Computed values

Ta2SbS4 (R3m)
functional: r2SCAN meta-GGA
volume: 20.5 Å³/atom

CaGe3Sn2Te6 (#6)
functional: rev-vdW-DF2
volume: 30.7 Å³/atom

F18Hg3Rb4Sn3 (#12)
functional: r2SCAN+rVV10
volume: 16.9 Å³/atom

Na2Nb3O9Rb (#158)
functional: r2SCAN+rVV10
volume: 12.6 Å³/atom

BaPb3S4 (#166)
functional: r2SCAN meta-GGA
volume: 28.2 Å³/atom

CaSnSr (#62)
functional: r2SCAN+rVV10
volume: 34.5 Å³/atom
measured: volume = 35.12 Å³/atom (diffraction)

YMgRh4 (P63mc)
functional: DFT (PBEsol)
volume: 16.4 Å³/atom

AsPtY (#216)
functional: r2SCAN meta-GGA
volume: 21.4 Å³/atom

Hg5Ti3Zr (#107)
functional: r2SCAN+rVV10
volume: 19.2 Å³/atom

copper zinc silicon sulfide (#31)
functional: r2SCAN meta-GGA
volume: 17.9 Å³/atom
measured: volume = 18.26 Å³/atom (296 K, diffraction)

FHLi4Pd2 (#156)
functional: r2SCAN meta-GGA
volume: 10.9 Å³/atom

cerium tantalum nitride (#99)
functional: r2SCAN meta-GGA
volume: 14.2 Å³/atom

InLi2Ni (#216)
functional: DFT (PBE)
volume: 15.0 Å³/atom

CMgN2Ti2 (#194)
functional: r2SCAN meta-GGA
volume: 10.0 Å³/atom

LiNa7O4 (#131)
functional: r2SCAN meta-GGA
volume: 13.2 Å³/atom

Cl6Fr2Hf (#225)
functional: r2SCAN meta-GGA
volume: 33.6 Å³/atom